Calculated properties

Formula  Space group  System  Functional  Remark  Result  experimental value
Sr2ZnO2Br2  C2/m  -  HSE06+BSE  -  refractive index at 589 nm with excitons 2.056  -
CdMg2SO2  Cm  -  DFT-r2SCAN  doubtful  static dielectric constant 8.8  -
Mg2CuInSe4  Cm  -  HSE12s  -  electron effective mass 0.16 m_e  -
Rb4HCl2Br  P2/m  uniaxial [100] strain of +0.5%  PET-OMAD-S (machine-learned potential)  -  lowest optical phonon at the zone centre (negative if imaginary) 34.43 cm⁻¹  -
TiMoN  P4/nmm  -  SevenNet-l3i5 (machine-learned potential)  -  volume 11.7 Å³/atom  -
AuIn2SnBi  P3m1  -  MACE-MPA-0 (machine-learned potential)  -  elastic constant C44 15.84 GPa; Poisson's ratio (Hill average) 0.386; longitudinal speed of sound in a polycrystal 2.561 km/s; transverse speed of sound in a polycrystal 1.103 km/s; elastic Debye temperature 121.7 K  -
LiZnP  Cmc21  -  MACE-MPA-0+D3(BJ) (machine-learned potential)  -  volume 14.7 Å³/atom  LiZnP (F-43m): volume = 16.08 Å³/atom (diffraction)
LaIr2Ga2  I4/mmm  -  DFT-PBEsol  -  elastic constant C33 195.1 GPa; elastic constant C44 56.86 GPa; Poisson's ratio (Hill average) 0.314; longitudinal speed of sound in a polycrystal 4.197 km/s; transverse speed of sound in a polycrystal 2.186 km/s; elastic Debye temperature 276.1 K  -
α-Co  P6_3/mmc  uniaxial [1-100] strain of +1%  DFT-r2SCAN  doubtful: the result may have an error that comes from the set-up or the analysis  lowest optical phonon at the zone centre (negative if imaginary) -274.2 cm⁻¹  -
In6AlAs7  R3m  -  DFT-PBEsol  -  volume 27.4 Å³/atom  -
TiTa2W3  P2/m  -  PBEsol+DMFT  -  largest lasting moment of a d shell in the paramagnet 0.213 μB; largest instantaneous moment of a d shell 1.604 μB; mass enhancement of the quasiparticles 1.069  -
In3GaS4Te2  P1  -  DFT-HSE06  -  volume 30.4 Å³/atom  -
TaMoGe2Si2  C2/m  -  DFT-HSE06  -  volume 14.6 Å³/atom  -
ErAl2  P6/mmm  -  DFT-PBEsol  -  volume 20.2 Å³/atom  -
Sr2FeO2F2  I4/mmm  -  LDA+U  -  largest spin moment on one atom 3.600 μB  -
Ga2AlP3  I-4m2  -  PBEsol on HSE06 bands+SOC  -  electron mobility at 300 K (mean over directions) 312.7 cm²/(V s); electron mobility at 300 K (in the basal plane) 307.8 cm²/(V s); electron mobility at 300 K (along c) 322.6 cm²/(V s); electron mobility at 300 K (in the strained plane, on average) 307.8 cm²/(V s); electron mobility at 300 K (normal to the strained plane) 322.6 cm²/(V s); hole mobility at 300 K (mean over directions) 181.7 cm²/(V s)  -
SrCa4CdTe6  C2/m  -  rev-vdW-DF2  doubtful  electron effective mass 0.81 m_e  -
LuAl  Pm-3m  uniaxial [001] strain of -1.6%  SCAN+rVV10  -  volume 20.5 Å³/atom  -
K4Na2AsSb  P-6m2  -  GAM  -  elastic constant C44 7.06 GPa; Poisson's ratio (Hill average) 0.257; longitudinal speed of sound in a polycrystal 3.255 km/s; transverse speed of sound in a polycrystal 1.861 km/s; elastic Debye temperature 183.3 K  -
Au2Ni3AgIn2  C222  -  DFT-PBEsol  -  formation energy -0.04 eV/atom  -
TlRbBi2S4  C2  -  DFT-r2SCAN  -  formation energy -0.67 eV/atom  -
CsRbH2Te2  Pm  in the unit cell of CsRbH2Se2  DD-PBE0  -  calculated smallest direct gap 4.075 eV  -
MnAl  Pm-3m  -1% isotropic strain within the (111) plane  DFT-HSE06  -  calculated band gap 0.00 eV  -
HfRuRhGa  F-43m  -  DFT (LDA)  -  lowest optical phonon at the zone centre (negative if imaginary) 176.1 cm⁻¹  -